Task: estimate the EAM (force field) result for Ta3Mo2Co [P4/mmm].
Answer: arithmetic mean of the Voigt and Reuss shear moduli 72.85 GPa, Hill-averaged Young's modulus 194.4 GPa, elastic constant C11 264.7 GPa, elastic constant C12 164.1 GPa, elastic constant C13 159.1 GPa and elastic constant C33 267.3 GPa

Q: What does MACE-MPA-0 (machine-learned potential) give for Sc3Ag2Zn [#123]?
A: The arithmetic mean of the Voigt and Reuss shear moduli is 34.26 GPa, the Hill-averaged Young's modulus is 88.06 GPa, the elastic constant C11 is 92.23 GPa, the elastic constant C12 is 54.17 GPa, the elastic constant C13 is 56.05 GPa and the elastic constant C33 is 98.54 GPa.

Q: What does SevenNet-0+D3(BJ) (machine-learned potential) give for InGaS2Se [Cmc21]?
A: The arithmetic mean of the Voigt and Reuss shear moduli is 15.64 GPa, the Hill-averaged Young's modulus is 40.44 GPa and the Poisson's ratio (Hill) is 0.293.

Task: estimate the PBEsol result for Hg5S2Se2Te [#44].
Answer: arithmetic mean of the Voigt and Reuss shear moduli 13.65 GPa, Hill-averaged Young's modulus 37.68 GPa, Poisson's ratio (Hill) 0.380, polycrystalline longitudinal sound velocity 2.988 km/s, polycrystalline shear wave velocity 1.315 km/s and elastic Debye temperature θ_D 144.8 K

Q: What does HSE06 give for BaNi2Ge2O7 [#139] (remark: not the ground state)?
A: The arithmetic mean of the Voigt and Reuss shear moduli is 96.89 GPa, the Hill-averaged Young's modulus is 248.0 GPa, the elastic constant C11 is 308.8 GPa, the elastic constant C12 is 117.2 GPa, the elastic constant C13 is 123.9 GPa and the elastic constant C33 is 346.2 GPa.

Q: What does PBEsol give for Rb2Ga2Br5Cl [#1]?
A: The arithmetic mean of the Voigt and Reuss shear moduli is 3.00 GPa, the Hill-averaged Young's modulus is 8.01 GPa, the highest Γ-point phonon frequency of the simulation cell is 328.8 cm^-1, the excess enthalpy over a mechanical mixture of C2/m RbGaCl3 and C2/m RbGaBr3 is 0.143 meV/atom, the Poisson's ratio (Hill) is 0.333 and the polycrystalline longitudinal sound velocity is 1.852 km/s.

Q: What does MACE-MPA-0 (machine-learned potential) give for LaZrN2 [R-3m]?
A: The arithmetic mean of the Voigt and Reuss shear moduli is 113.8 GPa, the Hill-averaged Young's modulus is 283.6 GPa, the elastic constant C11 is 327.7 GPa, the elastic constant C12 is 86.64 GPa, the elastic constant C13 is 124.0 GPa and the elastic constant C33 is 356.4 GPa.

Q: What does EAM (force field) give for MoNi3 [#223]?
A: The arithmetic mean of the Voigt and Reuss shear moduli is 26.74 GPa, the Hill-averaged Young's modulus is 75.74 GPa, the E − E(I4/mmm) is 109.2 meV/atom and the Poisson's ratio (Hill) is 0.416.

Task: estimate the PET-OMat-S (machine-learned potential) result for CdHg2ZnTe4 [#160].
Answer: arithmetic mean of the Voigt and Reuss shear moduli 15.19 GPa, Hill-averaged Young's modulus 39.80 GPa, elastic constant C11 58.51 GPa, elastic constant C12 24.01 GPa, elastic constant C13 21.42 GPa and elastic constant C33 64.53 GPa

Q: What does PBEsol give for HgCd2STe2 [#5]?
A: The arithmetic mean of the Voigt and Reuss shear moduli is 18.15 GPa, the Hill-averaged Young's modulus is 47.58 GPa, the Poisson's ratio (Hill) is 0.310, the polycrystalline longitudinal sound velocity is 3.011 km/s and the polycrystalline shear wave velocity is 1.579 km/s.

Q: What does MACE-MPA-0 (machine-learned potential) give for NbNi2Cu [#139]?
A: The arithmetic mean of the Voigt and Reuss shear moduli is 97.84 GPa, the Hill-averaged Young's modulus is 254.0 GPa, the elastic constant C11 is 298.7 GPa, the elastic constant C12 is 140.7 GPa, the elastic constant C13 is 178.5 GPa and the elastic constant C33 is 295.7 GPa.

Q: What does SevenNet-0+D3(BJ) (machine-learned potential) give for RbNaCdTe2 [#119]?
A: The arithmetic mean of the Voigt and Reuss shear moduli is 8.13 GPa, the Hill-averaged Young's modulus is 21.29 GPa, the elastic constant C11 is 33.14 GPa, the elastic constant C12 is 12.63 GPa, the elastic constant C13 is 11.23 GPa and the elastic constant C33 is 31.38 GPa.

Task: estimate the MACE-MPA-0 (machine-learned potential) result for Mg3ZnSeTe3 [#6].
Answer: arithmetic mean of the Voigt and Reuss shear moduli 15.09 GPa, Hill-averaged Young's modulus 40.26 GPa, Poisson's ratio (Hill) 0.334, polycrystalline longitudinal sound velocity 3.908 km/s, polycrystalline shear wave velocity 1.952 km/s and elastic Debye temperature θ_D 206.6 K

Q: What does PBEsol give for Ge3SSe2 [#15]?
A: The arithmetic mean of the Voigt and Reuss shear moduli is 49.04 GPa, the Hill-averaged Young's modulus is 118.5 GPa, the Poisson's ratio (Hill) is 0.208, the polycrystalline longitudinal sound velocity is 4.938 km/s, the polycrystalline shear wave velocity is 2.997 km/s and the elastic Debye temperature θ_D is 359.2 K.

Q: What does PBEsol give for Rb4Br2IClF4 [Amm2]?
A: The arithmetic mean of the Voigt and Reuss shear moduli is 7.29 GPa, the Hill-averaged Young's modulus is 19.43 GPa, the Poisson's ratio (Hill) is 0.333, the polycrystalline longitudinal sound velocity is 2.755 km/s and the polycrystalline shear wave velocity is 1.379 km/s.

Task: estimate the PET-OMat-S (machine-learned potential) result for Mn2CdSi [#123].
Answer: arithmetic mean of the Voigt and Reuss shear moduli 28.31 GPa, Hill-averaged Young's modulus 78.46 GPa, elastic constant C11 198.9 GPa, elastic constant C12 67.79 GPa, elastic constant C13 98.49 GPa and elastic constant C33 121.9 GPa

Q: What does LDA give for CdHgZn4S2Te4 [#21]?
A: The arithmetic mean of the Voigt and Reuss shear moduli is 22.27 GPa, the Hill-averaged Young's modulus is 59.34 GPa, the highest Γ-point phonon frequency of the simulation cell is 264.3 cm^-1, the Poisson's ratio (Hill) is 0.332, the polycrystalline longitudinal sound velocity is 3.816 km/s and the polycrystalline shear wave velocity is 1.912 km/s.

Task: estimate the PET-OMAD-S (machine-learned potential) result for pyrite-type palladium diarsenide.
Answer: arithmetic mean of the Voigt and Reuss shear moduli 55.04 GPa, Hill-averaged Young's modulus 143.1 GPa, elastic constant C11 214.9 GPa, elastic constant C12 71.16 GPa, elastic constant C44 45.99 GPa and highest Γ-point phonon frequency of the simulation cell 257.9 cm^-1

Task: estimate the PET-OMat-S (machine-learned potential) result for NaHSe (sodium hydroselenide) [#11].
Answer: arithmetic mean of the Voigt and Reuss shear moduli 6.88 GPa, Hill-averaged Young's modulus 18.18 GPa, Poisson's ratio (Hill) 0.322, polycrystalline longitudinal sound velocity 3.027 km/s, polycrystalline shear wave velocity 1.552 km/s and elastic Debye temperature θ_D 190.8 K

Q: What does PET-OMat-S (machine-learned potential) give for VCr7 [#139]?
A: The arithmetic mean of the Voigt and Reuss shear moduli is 106.6 GPa, the Hill-averaged Young's modulus is 274.6 GPa, the elastic constant C11 is 350.0 GPa, the elastic constant C12 is 185.8 GPa, the elastic constant C13 is 113.8 GPa and the elastic constant C33 is 421.0 GPa.

Q: What does PET-OMAD-S (machine-learned potential) give for chalcopyrite silver gallium ditelluride?
A: The arithmetic mean of the Voigt and Reuss shear moduli is 17.35 GPa, the Hill-averaged Young's modulus is 46.23 GPa, the elastic constant C11 is 61.86 GPa, the elastic constant C12 is 39.34 GPa, the elastic constant C13 is 38.42 GPa and the elastic constant C33 is 57.93 GPa.

Q: What does PET-MAD-S 1.6 (machine-learned potential) give for In4Al3P6Bi [Cm]?
A: The arithmetic mean of the Voigt and Reuss shear moduli is 32.92 GPa, the Hill-averaged Young's modulus is 84.55 GPa, the Poisson's ratio (Hill) is 0.284, the polycrystalline longitudinal sound velocity is 4.937 km/s, the polycrystalline shear wave velocity is 2.711 km/s and the elastic Debye temperature θ_D is 308.7 K.

Q: What does Stillinger-Weber (force field) give for Zn4SSe2Te [#25]?
A: The arithmetic mean of the Voigt and Reuss shear moduli is 32.60 GPa, the Hill-averaged Young's modulus is 86.18 GPa, the Poisson's ratio (Hill) is 0.322, the polycrystalline longitudinal sound velocity is 4.934 km/s, the polycrystalline shear wave velocity is 2.530 km/s and the elastic Debye temperature θ_D is 294.1 K.

As measured, Ti3Al (P63/mmc) has a shear modulus of 59 GPa and a Poisson's ratio of 0.31 (polycrystal, 298 K). As measured, Ti3Al (α2, P63/mmc) has a Young's modulus of 145 GPa.
Task: estimate the PET-OMAD-S (machine-learned potential) result for L12 trititanium aluminide.
Answer: arithmetic mean of the Voigt and Reuss shear moduli 44.87 GPa, Hill-averaged Young's modulus 117.6 GPa, E − E(P63/mmc) 18.31 meV/atom, Poisson's ratio (Hill) 0.311, polycrystalline longitudinal sound velocity 6.097 km/s and polycrystalline shear wave velocity 3.194 km/s